Simulation summary

| Crystal | Space group | Case | Functional | Remark | top zone-centre optical mode [cm^-1] | lab value |
|---|---|---|---|---|---|---|
| TiCuNi2 | R3m | - | PET-OMat-S (machine-learned potential) | without LO-TO splitting | 285 | - |
| AgCuAs2Se2 | Pmn21 | - | PET-OMat-S (machine-learned potential) | without LO-TO splitting | 252 | - |
| CdCu2O3 | P3m1 | - | MACE-MPA-0 (machine-learned potential) | without LO-TO splitting | 521 | - |
| CuPt-ordered Ga2PAs | R3m | -1.5% uniaxial strain along [0001] | MACE-MPA-0 (machine-learned potential) | without LO-TO splitting | 342 | - |
| MgTi11Si8 | P4/m | - | PET-MAD-S 1.6 (machine-learned potential) | without LO-TO splitting | 445 | - |
| Co2Pt2VGe | P-6m2 | - | MACE-MPA-0 (machine-learned potential) | without LO-TO splitting | 236 | - |
| Sb2SeTe2 | - | sheet, +4.8% biaxial strain in its plane | DFT-r2SCAN | without LO-TO splitting | 167 | - |
| CdHgMg2Se4 | Pmm2 | - | RPBE | without LO-TO splitting | 260 | - |
| Ta2WMoAl12 | Pmmm | - | PET-OMAD-S (machine-learned potential) | without LO-TO splitting | 369 | - |
| ScBCO | - | 2D sheet | PET-OMat-S (machine-learned potential) | without LO-TO splitting | 750 | - |
| ZrN | Fm-3m | on the lattice of TiN | MACE-MPA-0 (machine-learned potential) | without LO-TO splitting | 621 | - |
| PtSSe | - | 2D sheet, +1.6% biaxial strain in its plane | DFT-PBEsol | without LO-TO splitting | 314 | - |
| SiBr3 | C2/m | +3.38% shear strain between [100] and [010] | r²SCAN+D3(BJ) | without LO-TO splitting | 554 | - |
| Cu2NiSn | Amm2 | - | SevenNet-0 (machine-learned potential) | without LO-TO splitting | 227 | - |
| MgI2 | - | 2D sheet, +1.6% uniaxial strain in its plane, at right angles to a shortest lattice vector | MACE-MPA-0 (machine-learned potential) | without LO-TO splitting | 294 | - |
| Mg2Cd2Zn3Se7 | R3m | - | SevenNet-0+D3(BJ) (machine-learned potential) | without LO-TO splitting | 298 | - |
| InAl5 | C2/m | - | SevenNet-l3i5 (machine-learned potential) | without LO-TO splitting | 255 | - |
| MnSe | P63/mmc | - | DFT-r2SCAN | not the ground state; doubtful: it relaxed to a cell whose proportions differ from the given one's by over 8%; without LO-TO splitting | 243 | - |
| 2H-NbS2 | - | at 4 GPa | PBE+D3(BJ) | without LO-TO splitting | 415 | NbS2 (3-layer polytype, R3m) at ambient pressure: highest zone-centre phonon 450 cm⁻¹ (Raman spectroscopy) |
| InScN2 | Cm | - | PET-OMat-S (machine-learned potential) | without LO-TO splitting | 613 | - |
| Ti2Si3C5 | P3m1 | - | MACE-MPA-0 (machine-learned potential) | without LO-TO splitting | 703 | - |
| SiGe | Pmma | +0.5% biaxial strain in the (001) plane | PET-OMat-S (machine-learned potential) | without LO-TO splitting | 466 | Si0.5Ge0.5 (diamond-type random alloy, Fd-3m): highest zone-centre phonon 490 cm⁻¹ (film, 300 K, Raman scattering) |
| HgZnC2O6 | R-3 | - | MACE-MPA-0 (machine-learned potential) | without LO-TO splitting | 1333 | - |
| CuO | P42/mmc | +1.2% uniaxial strain along [001] | DFT-PBE | without LO-TO splitting | 506 | unstrained CuO (monoclinic (tenorite), C2/c): highest zone-centre phonon 625 cm⁻¹ (powder, 300 K, Raman spectroscopy) |
| ScGaO3 | I4/mcm | - | MACE-MPA-0+D3(BJ) (machine-learned potential) | without LO-TO splitting | 859 | - |
| PtS2 | P-3m1 | +1.6% uniaxial strain along [1-100] | r²SCAN+rVV10 | doubtful: it relaxed to a cell whose proportions differ from the given one's by over 8%; without LO-TO splitting | 341 | PtS2 (P-3m1): highest zone-centre phonon 343 cm⁻¹ (film, Raman) |
| CuAl | Pm-3m | - | DFT-PBE | without LO-TO splitting | 240 | - |
| beta-In2Se3 | R-3m | - | PBE+D3(BJ) | without LO-TO splitting | 195 | In2Se3 (3-layer polytype, R3m): highest zone-centre phonon 250 cm⁻¹ (295 K, micro-Raman) |
| MgCdCl4 | - | 2D sheet | DFT (LDA) | doubtful; without LO-TO splitting | 354 | - |
| InGaAsSb | Pmm2 | - | DFT-PBE | without LO-TO splitting | 213 | - |
| GeO2 | I41/amd | - | DFT-PBEsol | without LO-TO splitting | 797 | GeO2 (rutile-type, P42/mnm): highest zone-centre phonon 873 cm⁻¹ (300 K, micro-Raman spectroscopy) |
| tetragonal WO3 | P4/nmm | +2% uniaxial strain along [110] | DFT-PBEsol | without LO-TO splitting | 998 | - |